DFT results

Q: What does GGA-PBE give for Mg3AsSb [Pmm2]?
A: The atomic volume is 27.0 Å³ per atom.

When PbCl2 (Pnma) is measured, the volume is 25.91 Å³/atom (diffraction).
Task: estimate the r²SCAN result for orthorhombic lead(II) chloride.
Answer: atomic volume 26.6 Å³ per atom